{"formula": "PdNi5", "sg": "P4/mmm", "xc": "PET-OMat-S (machine-learned potential)", "E_f [eV per atom]": 0.03}
{"formula": "FeRb2F5", "sg": "P4/mmm", "case": "uniaxial [001] strain of +1.5%", "xc": "HSE06", "volume per atom [Å³ per atom]": 19.8, "experimental value": "unstrained FeRb2F5 (Pnma): volume 16.48 Å³/atom (diffraction)"}